Crystal & Symmetry & Case & Functional & Remark & Result & lab value \\
\hline
antifluorite K2ReCl6 & Fm-3m & - & DFT-PBEsol & not the ground state & volume 25.9 Å³ per atom & volume 26.64 Å³/atom (diffraction) \\
post-aragonite calcium carbonate & Pmmn, #59 & - & TASK & doubtful & mean electron effective mass 2.25 electron masses & - \\
rhombohedral In3Te4 & R-3m, #166 & -1.5% uniaxial strain along [0001] & rVV10 & - & density of states within about 0.2 eV of the Fermi level 0.281 states/eV per atom; energy relative to the unstrained cell 0.708 meV/atom; uniaxial stress, positive in tension -0.462 GPa & - \\
tetragonal ZnCd2S2Se & I4mm, #107 & - & DFT-PBEsol & - & density 6.143 g/cm³; mean distance to the nearest neighbour 2.560 Å; lattice constant a 3.828 Å; lattice constant c 15.98 Å; mean distance from the Zn site to its 6 nearest neighbours 2.654 Å & - \\